First-principles data

hexagonal Li3Bi intermetallic (space group P6_3/mmc), under uniaxial strain of -2.4% in the [0001] direction by DFT (PBE) -> conduction-band effective mass 0.27 mₑ
tetragonal Ge1 Hf1 O8 Si2 (space group I-4m2), (001)-plane biaxial strain: -0.8% by MACE-MPA-0+D3(BJ) (machine-learned potential) -> energy difference ΔE with respect to the unstrained lattice 1.693 meV/atom, mean in-plane normal stress in the tension-positive convention -3.426 GPa
monoclinic Mg4 Se3 Te1 (space group Cm), (001)-plane biaxial strain: -3% by DFT (PBEsol) -> cell length a 15.26 angstrom, unit-cell parameter b 4.179 angstrom, cell length c 7.574 angstrom, ρ 3.546 g/cm³, mean NN distance 2.573 angstrom, minimum distance from Mg to its nearest neighbors 2.541 angstrom
trigonal C2 Ge1 Pb2 Sn1 (space group P3m1) by rev-vdW-DF2 -> ρ 7.790 g/cm³, mean NN distance 2.330 angstrom, cell length a 3.946 angstrom, cell length c 9.956 angstrom, mean first-shell distance at the Pb site 2.380 angstrom
rhombohedral MnHgSe2 (manganese mercury selenide) (space group R3m) by DFT (PBEsol) (remark: not the ground state) -> largest local spin magnetic moment μ_spin 4.306 μB
B1 N1, 2D slab by DFT (PBEsol) -> conduction-band effective mass 0.92 mₑ
PbSnO3 (space group P4mm) by AM05 -> computed smallest direct gap 1.997 eV [measured: PbSnO3 (Fd-3m): band gap 2.8 eV (powder, UV-vis diffuse reflectance)]
cubic MoPtSi (molybdenum platinum silicide) (space group F-43m), at the lattice parameters of MoNiSi by DFT (PBE) -> electronic DOS in a window of about ±0.2 eV centered on the Fermi energy 0.934 states/eV per atom, mean magnitude of the group velocity on the Fermi surface 3.048 10⁵ m/s, elastic tensor component C11 386.0 GPa, elastic tensor component C12 379.9 GPa, elastic tensor component C44 -5.54 GPa
Ta3MoO6 (space group R3) by LDA (VWN) -> electronic DOS in a window of about ±0.2 eV centered on the Fermi energy 0.564 states/eV per atom
monoclinic In2GaAlSe6 (indium gallium aluminum selenide) (space group Cm) by MACE-MPA-0 (machine-learned potential) -> bulk modulus K 46 GPa
PbSnF2Cl2 (space group P4mm) by PET-MAD-S 1.6 (machine-learned potential) (remark: without LO-TO splitting) -> maximum zone-center phonon frequency (no LO-TO splitting) 287 cm^-1
rhombohedral perovskite KNbO3 by DFT (LDA) -> volume 12.4 Å^3/atom [measured: KNbO3 (P4mm): volume 12.98 Å³/atom (diffraction)]
monoclinic Fe3 O10 P2 (space group C2/m) by DFT (PBE) -> minimum distance from Fe to its nearest neighbors 1.864 angstrom, maximum first-shell bond length around iron 2.111 angstrom
hexagonal WMoSe4 (tungsten molybdenum selenide) (space group P-6m2), +1.6% biaxial strain in (0001), no Poisson relaxation by rev-vdW-DF2 (remark: without LO-TO splitting) -> maximum zone-center phonon frequency (no LO-TO splitting) 338 cm^-1
tetragonal Fe2PtPd intermetallic (space group P4/mmm), alternating spin-up and spin-down (001) planes by DFT (PBEsol) -> cell length a 3.820 angstrom, cell length c 3.629 angstrom, ρ 12.96 g/cm³, mean NN distance 2.634 angstrom
orthorhombic Al1 As6 B3 Ga2 (space group Amm2) by PBE+D3(BJ) -> ρ 4.014 g/cm³, mean NN distance 2.184 angstrom, cell length a 7.205 angstrom, unit-cell parameter b 3.786 angstrom, cell length c 19.67 angstrom, avg. NN distance at the As site (3 neighbors) 2.185 angstrom
SiO2 (space group P6222), -1.5% biaxial strain in the (11-20) plane by PET-OMAD-S (machine-learned potential) -> volume 13.7 Å^3/atom [measured: unstrained SiO2 (P6222): volume 13.23 Å³/atom (diffraction)]
SnGe2Si3N8 (space group Pm), +2% uniaxial strain along [010] by DFT (PBE) -> computed smallest direct gap 2.361 eV
2H-TaS2, at a pressure of 1.5 GPa by optB88-vdW -> lowest ω_opt(Γ) (< 0 if imaginary) 24.73 cm^-1
trigonal Cu2ZnSnO4 (copper zinc tin oxide) (space group P-3m1) by AM05 -> magnetization M 0.00 μB/atom
NaCuF2 (space group P4/mmm) by PET-MAD-S 1.6 (machine-learned potential) -> elastic tensor component C44 21.06 GPa
rhombohedral Al4C3, under uniaxial strain of +1.2% in the [1-100] direction by DFT (PBE) (remark: doubtful) -> conduction-band effective mass 0.35 mₑ
monoclinic C2 N2 Ti3 V1 (space group Cm), (001)-plane biaxial strain: -1.2% by GFN1-xTB (tight binding) -> volume 8.8 Å^3/atom
cubic F1 H1 Sr1 (space group F-43m) by DFT (PBEsol) -> heat of formation -2.25 eV atom⁻¹